DFT results

With PBEsol, we obtain for CsRbOsO4 (I-4) a V/N of 26 Å3/atom. With r²SCAN, we obtain for a neutral native F interstitial (Fᵢ) in PdF₅ (C2/c) (supercell of 36 atoms) a density of states N(E) averaged over approximately E_F ± 0.4 eV of 0.724 states/eV per atom. With r2SCAN+rVV10, we obtain for Cd at the Mg position (Cd_Mg) (next to 12 Mg) in Mg₃Sc₂Ru (P4/mmm) (substitution level 1/27) a substitutional energy of -0.2 eV. With HSE06, we obtain for La3Li3Bi4 (I-43d) a calculated band-gap energy of 0.7 eV. With LDA, we obtain for the (101̄0) face of WNi₂ (P6/mmm) (14.0 Å thick film) a density of states N(E) averaged over approximately E_F ± 0.2 eV of 0.842 states/eV per atom. With TASK, we obtain for AgCoF4 (Cmmm) (remark: not the ground state) a magnetic moment per atom of 0.7 μB per atom. Calculations on Cl at the O position (Cl_O) in cubic antiperovskite Ba₃SnO (substitution level 1/8) with r²SCAN yield a calculated E_LUMO − E_HOMO of 0.000 eV. With r2SCAN+rVV10, we obtain for the (11-20) surface of hexagonal perovskite RbCoCl3 (P63/mmc) (6.9 Å film) (remark: doubtful: the run may have ended in a false, metastable or unconverged electronic or spin state) an electron affinity (EA) of 4.8 eV. With r2SCAN+D3(BJ), we obtain for Sn at the Zr position (Sn_Zr) (site 1 of 3) in Zr₃SSe₅ (P3m1) (substitution level 1/12) a calculated E_LUMO − E_HOMO of 0.000 eV. Calculations on the (112̄0) face of Fe₂Co (P6̄m2) (6.1 Å thick film) with HSE06 (remark: doubtful) yield an E_vac − E_F of 3.9 eV. Calculations on MgVGaO₄ (Imma) with r²SCAN yield a spin polarization near the Fermi level of 99.99 % and a largest atomic spin magnetic moment of 1.633 Bohr magnetons. Calculations on the (101) face of Ti₅RhPd₄ (P4/mmm) (8.4 Å thick film) with HSE06 yield a calculated band-gap energy of 0.0 eV. Calculations on a neutral H interstitial (Hᵢ) in TaCo₆Al (P6̄m2) (24 atoms per supercell, pure elements as reference) with r2SCAN+rVV10 (remark: doubtful: it includes the strain energy of another functional's geometry) yield an E_f of -0.2 eV. Calculations on Ge at the Ga position (Ge_Ga) in Rh₃NiGa₂ (P4/mmm) (substitution level 1/8) with PBEsol+DMFT yield a largest lasting magnetic moment of any d shell in the paramagnetic regime of 0.697 Bohr magnetons and a largest instantaneous d-shell magnetic moment of 1.191 Bohr magnetons. With r²SCAN, we obtain for a neutral Ti monovacancy (V_Ti) (site 2 of 2) in NbWTi₂O₈ (Cmm2) (24 atoms per supercell, pure elements as reference) an E_f of 3.6 eV. With LDA, we obtain for the (11-20) surface of Ga2Al2NP3 (R3m) (3.7 Å film) an IP of 5.9 eV. Calculations on N at the O position (N_O) in a sheet of Sr₂ZnO₂I₂ (substitution level 1/8) with r²SCAN yield an E_vac − E_F of 5.4 eV. Calculations on Sc substituting for Sr (site 3 of 4) in Sr7Ca3 (C2/m) (7.14% Sc) with r²SCAN yield a density of states N(E) averaged over approximately E_F ± 0.4 eV of 1.310 states/eV per atom. Calculations on Sr₂TaNbO₆ (P4/mmm) with HSE06 yield a density of states N(E) averaged over approximately E_F ± 0.4 eV of 0.208 states/eV per atom. Calculations on O at the N position (O_N) (site 4 of 4) in Ta₃Nb₅C₄N₄ (Cm) (substitution level 1/12) with HSE06 yield a substitutional energy of -1.4 eV. With r²SCAN, we obtain for BaMg₆Al₂ (P4/mmm) a lattice parameter a of 4.783 Å and a lattice parameter c of 9.915 Å. Calculations on Mg₂Cd₂Hg₄Te₃Se₅ (I4mm) with PET-OMat-S (machine-learned potential) (remark: doubtful: the cell and its end members may not have kept one structure) yield an energy of mixing ΔE_mix (reference states: MgCdHg₂Te₄ and MgCdHg₂Se₄, both in space group P4mm) of 36.25 meV per atom. With r²SCAN, we obtain for Y₈As₃Te₄Se (R3̄m) a lattice parameter a of 8.390 Å and a lattice parameter c of 21.19 Å. Calculations on the (100) surface of MgCd2SSe2 (Cmc21) (18.9 Å film) with r²SCAN yield an electron affinity (EA) of 4.2 eV. With HSE06, we obtain for a (100) film of Ag4Zn5 (about 8 Å thick ({110} on the underlying cubic axes), with Cu for the outermost Ag) an E_vac − E_F of 4.0 eV. Calculations on the (010) face of ScIn₃S₆ (P2₁/m) (5.7 Å thick film) with LDA yield an electron affinity (EA) of 5.4 eV. Calculations on KMnVF₆ (P312) with SevenNet-0 (machine-learned potential) yield a bulk modulus K of 29 GPa. Calculations on Mg₂Hg₄S₂Te₃Se (P1) with PET-OMat-S+D3(BJ) (machine-learned potential) yield a V/N of 30 Å3/atom. With SevenNet-0 (machine-learned potential), we obtain for Cu₂Pt₂NiAl₅ (Amm2) a ΔH_f of -0.6 eV/atom. With PBEsol, we obtain for a neutral Sr-on-Bi antisite in Sr6PtBi2 (P-62m) (27-atom cell, from the pure elements) an E_f of 3.4 eV. With r2SCAN+D3(BJ), we obtain for Cd at the Ti position (Cd_Ti) in 1T-TiS₂ (P3̄m1) (substitution level 1/9) a substitutional energy of 5.3 eV. Calculations on Rh at the Ni position (Rh_Ni) in wolframite-type NiMoO₄ (substitution level 1/4) with HSE06 (remark: not the ground state) yield a calculated widest DOS gap near the Fermi level E_F of 1.526 eV, a calculated E_LUMO − E_HOMO of 0.000 eV, a total spin magnetic moment of the cell of 5 Bohr magnetons and a largest atomic spin magnetic moment of 1.722 Bohr magnetons. Experimentally, undoped NiMoO4 (P2/c) has a band gap of 1.7 eV (polycrystal, 295 K, optical reflectance edge).